Simulation summary

Q: What does r2SCAN give for RbRu2O8 (#166)?
A: The calculated energy band gap is 0.00 eV.

Task: estimate the HSE06 result for KH2SI (#51).
Answer: calculated energy band gap 4.97 eV

Task: estimate the r2SCAN result for Ra2Cu3O4Br2 (#139).
Answer: calculated energy band gap 0.00 eV

Q: What does HSE06 give for C32H28N2S4 (#2)?
A: The calculated energy band gap is 3.70 eV.

Q: What does r2SCAN+rVV10 give for Ce3BiTe2 (#164)?
A: The calculated energy band gap is 0.00 eV.

Q: What does HSE06 give for Bi2MnScO6 (#15)?
A: The calculated energy band gap is 3.32 eV.

Task: estimate the HSE06 result for CaBi2PdO6 (#146).
Answer: calculated energy band gap 2.33 eV

Task: estimate the HSE06 result for YbFeGe (#12).
Answer: calculated energy band gap 0.00 eV

Q: What does HSE06 give for KCo2SbCl8 (R-3)?
A: The calculated energy band gap is 3.78 eV.

Task: estimate the HSE06 result for HfZn2Ge2 (#63).
Answer: calculated energy band gap 0.00 eV

Q: What does GW (G0W0@r2SCAN) give for Ag2CuVTe4 (#111)?
A: The calculated energy band gap is 1.09 eV.

Task: estimate the HSE06 result for C7H8MnO7 (#154).
Answer: calculated energy band gap 3.79 eV

Task: estimate the r2SCAN+U+rVV10 result for Cu2Mg2(PO4)2(OH)2·5H2O (#15).
Answer: calculated energy band gap 2.61 eV

Q: What does HSE06 give for CdZn4Se5 (#156)?
A: The calculated energy band gap is 1.84 eV.
In the lab, Cd0.2Zn0.8Se (alloy, zincblende, F-43m) shows a band gap of 2.37 eV (film, 300 K, spectroscopic ellipsometry).

Task: estimate the HSE06 result for NaCeMgCl6 (#163).
Answer: calculated energy band gap 4.86 eV

Q: What does HSE06 give for CsHS2O6F2 (#15)?
A: The calculated energy band gap is 7.81 eV.